Calculated properties

formula, space group, system, functional, remark, result, experimental value
Cd3ZnO4, C2/m, -, PBE0, doubtful: it includes the strain energy of another functional's geometry, energy per atom referenced to the C2/m atomic arrangement -0.008 meV atom⁻¹, -
cubic CsPbBr3, Pm-3m, +1.5% shear strain between [110] and [001], PBEsol+D3(BJ), -, hole conductivity effective mass (directional harmonic mean) 0.146 m_0, "unstrained CsPbBr3 (Pnma): hole mass = 0.24 m_e (single crystal, angle-resolved photoelectron spectroscopy)"